ZnCdSe2 [R3m, no. 160], +3% biaxial strain parallel to (0001) by GGA-PBEsol => calculated E_gap 0.61 eV [lab value: unstrained ZnCdSe2 (alloy, F-43m): band gap = 2.1 eV (experimental value quoted from Adachi's 2009 compilation)]
simple cubic Sn by GFN1-xTB (tight binding) => average volume per atom 24.4 Å³ per atom [lab value: Sn (I41/amd): volume = 27.06 Å³/atom (298 K, diffraction)]
Sn3ZrC4 [P-43m, no. 215] by GGA-PBEsol (remark: without LO-TO splitting) => highest phonon wavenumber at q = 0 (without LO–TO splitting) 692 1/cm
rutile HfO2 [P4_2/mnm, no. 136] by HSE => calculated lowest direct band-gap energy E_dir 5.552 eV [lab value: HfO2 (monoclinic, P21/c): smallest direct gap = 5.61 eV (powder, 300 K, diffuse reflectance)]
CuO [P42/mmc] by GGA-PBEsol => bulk modulus B0 164 GPa
HfSeTe [P-6m2], on the lattice of MoSeTe by PBE+D3(BJ) => mean nearest-neighbour distance 2.740 Å, ⟨d⟩ from the Hf site to its 6 NNs 2.740 Å
PbF2 [Fm-3m], -1.2% biaxial strain in the (001) plane by WC+SOC => average electron effective mass 0.74 mₑ
AgYF2I2 [R3m] by PBE0 => calculated E_gap 2.55 eV
TaNb3N4 [Pm-3m, no. 221] by GGA-PBE (remark: doubtful) => density of states within about 0.2 eV of the Fermi energy 0.421 states/eV per atom
SnIn4Ni5 [Cm, no. 8], cell parameters taken from Cu5In4Sn by rSCAN => calculated E_gap 0.00 eV
CdZn3S4 [P3m1] by GGA-PBEsol => average volume per atom 20.5 Å³ per atom
Al2RhCo [P4/mmm, no. 123] by LDA => density of states within about 0.2 eV of the Fermi energy 0.441 states/eV per atom, mean carrier speed at the Fermi energy 3.105 10⁵ m/s, maximum atom-resolved spin moment 0.039 μ_B
InNaS2 [R-3m, no. 166] by GGA-PBE => unit-cell edge length a 3.850 Å, length of lattice vector c 20.11 Å, D_calc 3.897 g cm⁻³, mean nearest-neighbour distance 2.727 Å, distance from indium to the closest atom in its first coordination shell 2.665 Å, largest In–ligand distance in the first coordination shell 2.665 Å [lab value: a = 3.803, c = 19.89 Å (powder, X-ray diffraction)]
SnAl2BaO6 [R32, no. 155] by RPBE (remark: doubtful: it includes the strain energy of another functional's geometry) => enthalpy of formation -2.26 eV per atom
Mn2SeTe [P-6m2, no. 187], +1.2% biaxial strain parallel to (0001) by GGA-PBE => total magnetic moment per atom 0.00 Bohr magnetons per atom
rock-salt CsBr [Fm-3m] by GW (G₀W₀@LDA) => calculated E_gap 6.60 eV [lab value: CsBr (Pm-3m): band gap = 7.3 eV]
GaCsSeTe [Pmm2, no. 25], cell parameters taken from CsScSeTe by LDA => calculated E_gap 0.00 eV
Hf2WSiC4 [P3m1], at 2 GPa by GGA-PBE => density of states within about 0.2 eV of the Fermi energy 0.407 states/eV per atom
SnSi2 [I4/mmm] by GGA-PBE => density of states within about 0.2 eV of the Fermi energy 0.456 states/eV per atom, mean carrier speed at the Fermi energy 12.47 10⁵ m/s
antifluorite Li2O by GW (G₀W₀@PBE) => calculated lowest direct band-gap energy E_dir 7.873 eV
rocksalt InSb, +1% uniaxial deformation along [111], cell otherwise fixed by r²SCAN (remark: doubtful: the k-mesh, or the interpolation on it, may be too coarse) => density of states within about 0.2 eV of the Fermi energy 0.615 states/eV per atom, mean carrier speed at the Fermi energy 9.697 10⁵ m/s
Nb5TaN6 [R32, no. 155], at 9 gigapascals by GGA-PBE => relative change in volume ΔV/V0 -2.650 %
AlGaCu2O4 [C2/m, no. 12] by GGA-PBE => unit-cell edge length a 11.61 Å, length of lattice vector b 2.945 Å, length of lattice vector c 5.119 Å, D_calc 5.523 g cm⁻³, mean nearest-neighbour distance 1.897 Å, conventional unit-cell parameter β 98.44 deg
Cd3ZnS4 [Pm], -1% biaxial strain in the (001) plane by Stillinger-Weber (force field) => average volume per atom 23.2 Å³ per atom
MnP-type VS by GGA-PBE => average volume per atom 13.6 Å³ per atom [lab value: volume = 14.11 Å³/atom (diffraction)]
InScSiGeO7 [C2, no. 5], ordering with C2 symmetry, 100% of pairs unlike by SevenNet-l3i5 (machine-learned potential) => enthalpy of formation -2.39 eV per atom
MgPb2S2Se [Imm2], -3% biaxial strain in the (001) plane by PET-OMat-S (machine-learned potential) => strain energy 14.21 meV per atom, average in-plane normal stress (+ tensile, − compressive) -3.126 GPa
CoPtGe2 [P21] by GGA-PBEsol => density of states within about 0.2 eV of the Fermi energy 0.479 states/eV per atom
NbTaN2 [P-6m2] by MACE-MPA-0 (machine-learned potential) => C44 157.2 GPa, Poisson's ratio (Hill) 0.279, vL (polycrystal) 7.065 km s⁻¹, isotropic aggregate VS 3.913 km s⁻¹, Debye temperature from elastic constants 586.6 K
Hf3GeO8 [Amm2, no. 38] by LDA (remark: doubtful) => harmonic average of the effective mass of holes over crystal directions 1.567 mₑ
RhCo4Ni [Cm], +2% biaxial strain in the (001) plane by PET-OMat-S (machine-learned potential) => strain energy 7.814 meV per atom, average in-plane normal stress (+ tensile, − compressive) 5.184 GPa
NbAl2 [P6/mmm, no. 191] by SevenNet-l3i5 (machine-learned potential) => average volume per atom 16.3 Å³ per atom